Computed values

inverse spinel MgGa2O4 [Imma]
functional: DFT (r2SCAN)
mean atomic volume: 10.1 Å3/atom

CdSe3I2 [P-1]
functional: DFT (r2SCAN)
mean atomic volume: 36.4 Å3/atom

Cu2CoGe [Pmmn]
functional: DFT (r2SCAN)
mean atomic volume: 12.0 Å3/atom

PbThO4 [P2/c]
functional: HSE06+D3
mean atomic volume: 13.8 Å3/atom

Mg3Al6Mo4Se6S14 [P3]
functional: r2SCAN+rVV10
mean atomic volume: 21.0 Å3/atom

Sc11Nb3O24 [P1]
functional: DFT (r2SCAN)
mean atomic volume: 11.4 Å3/atom

CaAg2SiSe4 [I222]
functional: r2SCAN+rVV10
mean atomic volume: 23.8 Å3/atom

Sr5Pt2Zn5 [C2/m]
functional: DFT (r2SCAN)
mean atomic volume: 27.3 Å3/atom

MgWO4·H2O [P2_1/c]
functional: DFT (r2SCAN)
mean atomic volume: 11.6 Å3/atom

Y5AgAlBi [Fmmm]
functional: DFT (r2SCAN)
mean atomic volume: 27.6 Å3/atom

Ti4TaN4 [I4/m]
functional: DFT (r2SCAN)
mean atomic volume: 10.6 Å3/atom

Th3Pd3Sb4 [I-43d]
functional: DFT (r2SCAN)
mean atomic volume: 24.4 Å3/atom

Mg5RhPd5Bi [Pmmm]
functional: DFT (r2SCAN)
mean atomic volume: 16.4 Å3/atom

Ba2MgAl5Si2 [P-4m2]
functional: DFT (r2SCAN)
mean atomic volume: 23.0 Å3/atom

LiNb2O5 [Cmcm]
functional: DFT (r2SCAN)
mean atomic volume: 12.5 Å3/atom

W10Ge10Si9 [Amm2]
functional: DFT (r2SCAN)
mean atomic volume: 15.0 Å3/atom

Ba5MgSc2W2O15 [R-3m]
functional: hybrid DFT (HSE06)
mean atomic volume: 13.7 Å3/atom

BaLa12 [P-3]
functional: r2SCAN+rVV10
mean atomic volume: 39.1 Å3/atom

AcZrO2N [Pnma]
functional: DFT (r2SCAN)
mean atomic volume: 14.7 Å3/atom

ZrTe3 [P2_1/m]
functional: r2SCAN+D4
mean atomic volume: 29.9 Å3/atom
expt.: volume 28.95 Å³/atom (293 K, diffraction)

Cs2KIn4B4N4 [P-6m2]
functional: r2SCAN+rVV10
mean atomic volume: 23.0 Å3/atom

Hf2Ta3Si4 [Pnma]
functional: DFT (r2SCAN)
mean atomic volume: 16.2 Å3/atom

Fe5CoGa2 [Pbam]
functional: DFT (r2SCAN)
mean atomic volume: 12.1 Å3/atom

CaGa2O4 [P21/m]
functional: DFT (r2SCAN)
mean atomic volume: 11.3 Å3/atom
expt.: CaGa2O4 (P21/c): volume 13.29 Å³/atom (diffraction)